First-principles data

- α-lithium metaaluminate (R-3m, No. 166): DFT (PBEsol) bulk modulus 148 GPa
- BeAl2SiO6 (Pmna, No. 53): r2SCAN meta-GGA bulk modulus 220 GPa
- MnPd2Cd (P2/m, No. 10): r2SCAN meta-GGA largest atomic moment 4.17 μB, magnetisation 0.00 T, size of the spin polarisation at Fermi level 0.00 %, lead of parallel spins over the best other order -111 meV per magnetic atom
- LiNiSi (P4/nmm, No. 129): r2SCAN meta-GGA shear modulus 27 GPa, Young's modulus 69 GPa
- TiV2W (Fm-3m, No. 225): r2SCAN meta-GGA largest atomic moment 1.05 μB, magnetisation 0.54 T, size of the spin polarisation at Fermi level 42 %, lead of parallel spins over the best other order 23 meV per magnetic atom
- ordered Cd0.375Zn0.625O (Pmc2_1, No. 26): HSE06 hybrid DFT volume 13 Å³/atom
- CdIn3GeN5 (501) surface (C222_1, No. 20): r2SCAN meta-GGA surface energy 1.6 J/m2
- Ni3Cu (I4/mmm, No. 139): r2SCAN meta-GGA energy of the cheapest swap of two unlike atoms -0.02 eV
- WFeIr2 (Cmcm, No. 63), V(Ir)^{×}: r2SCAN meta-GGA change of the net moment by a vacancy 0.10 μB
- SrPbCu16Be7Si7Te32 (P-42m): HSEsol volume 26 Å³/atom
- Y3IrO6 (R-3, No. 148): r²SCAN+rVV10 shear modulus 57 GPa, Young's modulus 152 GPa
- HgMo2O7 (Cmc21): HSE06 hybrid DFT calculated band gap 2.3 eV
- K2Sn2O3 (Pmna, No. 53): HSE06 hybrid DFT calculated least direct gap 1.51 eV, calculated band gap with spin-orbit coupling 1.49 eV
- KFe11O17 (P63/mmc): r²SCAN+U density 4.22 g/cm³, energy above competing phases 12 meV/atom
- CsLiGa2Te2Se2 (P2, No. 3): r²SCAN+rVV10 (remark: with most of the surface rearranged) flatness of the equilibrium shape 1.47
- Cu2Pa4O11 (C2/c, No. 15): HSE06 hybrid DFT calculated band gap 3.5 eV
- VAsO3 (Pnma, No. 62): r²SCAN+U magnetic moment 0.4 μB/atom
- LiGdHg6Cd4Te4Se8 (P1, No. 1): r²SCAN+rVV10 calculated band gap 0.6 eV
- Cs8LaIr7O24 (R-3m, No. 166): a learned potential, on slabs that it relaxed and DFT didn't mean surface energy of the equilibrium shape, from slabs that a learned potential relaxed and DFT didn't 0.53 J/m², share of the equilibrium shape on its main form of face, from slabs that a learned potential relaxed and DFT didn't 58 %, flatness of the equilibrium shape, from slabs that a learned potential relaxed and DFT didn't 1, elongation of the equilibrium shape, from slabs that a learned potential relaxed and DFT didn't 2.06, sphericity of the equilibrium shape, from slabs that a learned potential relaxed and DFT didn't 0.87
- BaPd3Al2 (P6/mmm): r2SCAN meta-GGA density 7.32 g/cm³, energy above competing phases 19 meV/atom, cohesive energy 4.39 eV/atom, states at Fermi level 0.26 per eV per atom
- YAcS3 (Pnma, No. 62): r²SCAN+rVV10 density 5.22 g/cm³, energy above competing phases -3 meV/atom, cohesive energy 6.00 eV/atom
- sodium cuprate(III) (C2/m, No. 12): r²SCAN+U volume 11 Å³/atom [experiment: volume 11.45 Å³/atom (diffraction)]
- VMoC2 (R-3m): r2SCAN meta-GGA magnetic moment 0.0 μB/atom
- CsHf5N6 (R-3m, No. 166): r2SCAN meta-GGA shear modulus 113 GPa, Young's modulus 283 GPa